GdRu2 (P63/mmc)
functional: r²SCAN+rVV10
cohesive energy (Ec): 6.14 eV/atom

cubic perovskite thallium manganese chloride (Pm-3m)
functional: PBE+D3
remark: D3 may have made this false
volume: 25.5 A^3/atom

CuV2S4 (Fd-3m)
functional: DFT-LDA
remark: in its own antiferromagnetic order
magnetic moment: 0.00 μ_B/atom

YB6 (Pm-3m)
functional: PBE0
shear modulus (isotropic average): 76.3 GPa
polycrystalline Young's modulus E: 201 GPa
ν_iso: 0.316
elastic constant C11: 485 GPa
elastic constant C12: 30.3 GPa
elastic constant C13: 30.3 GPa
observed: Young's modulus 383 GPa

fcc gold
functional: revPBE+D3
unit-cell edge length a: 4.078 angstrom
observed: a = 4.078 Å (fcc, 298 K)

erbium orthoferrite (ErFeO3) (Pnma)
functional: HSE06 hybrid DFT
remark: 4f levels left out
computed band-gap energy: 3.66 eV
observed: ErFeO3 (Pnma): band gap 2.1 eV (nanostructure)

EuIr2Si2 (I4/mmm)
functional: r2SCAN meta-GGA
unit-cell edge length a: 4.100 angstrom
cell length c: 10.156 angstrom
observed: a = 4.074, c = 10.108 Å (diffraction)

B1 cesium hydride
functional: optB86b-vdW
volume: 31.1 A^3/atom
observed: volume 32.40 Å³/atom (diffraction)

jeppeite (K2Ti6O13) (C2/m)
functional: DFT (PBEsol)
enthalpy of formation: -3.02 eV/atom

Y5Sn3 (P63/mcm)
functional: rVV10
magnetic moment: 0.00 μ_B/atom

Ruddlesden-Popper strontium orthotitanate
functional: revTPSS
enthalpy of formation: -3.13 eV/atom
observed: formation enthalpy -2288 kJ/mol (298 K, Kubaschewski's thermochemical tables)

CsCl-type ammonium chloride (P-43m)
functional: AM05
elastic constant C33: 43.5 GPa
elastic constant C44: 10.7 GPa
elastic constant C66: 10.7 GPa